DFT results

crystal, space group, lab value, functional, volume [Å3/atom]
CaGd2Cu2Al7, R-3m, -, DFT (r2SCAN), 18.7
PtTeSe, "P3m1, No. 156", -, r2SCAN+rVV10, 22.6
MoCr2Si, "Ama2, No. 40", -, DFT (r2SCAN), 12.7
In2AlF9, "P321, No. 150", -, DFT (r2SCAN), 15.4
VF3, "C2/c, No. 15", VF3 (R-3c): volume 12.95 Å³/atom (diffraction), r2SCAN+U, 12.6
V3Mo, "Fm-3m, No. 225", -, DFT (r2SCAN), 13.9
RbBaSb, "P6_3/mmc, No. 194", -, r2SCAN+rVV10, 39.6
Mg6NiCu5, Immm, -, DFT (r2SCAN), 14.9
Ba2MgIn3, "Cm, No. 8", -, DFT (r2SCAN), 33.1
Sc2Pd2Ag, "P4/mbm, No. 127", -, DFT (r2SCAN), 18.4
MoRhPt, "Imm2, No. 44", -, DFT (r2SCAN), 14.7
MgAg2Ga, P4/mmm, -, DFT (r2SCAN), 17.4
C20H16N4O16Yb2, "P-1, No. 2", -, r2SCAN+rVV10, 9.6
FrClO4, "Pnma, No. 62", -, DFT (r2SCAN), 20.5
Zr3Pd2Pt, "P2_1/m, No. 11", -, DFT (r2SCAN), 19.0
C5H5AgO4, "C2/c, No. 15", -, r2SCAN+rVV10, 9.9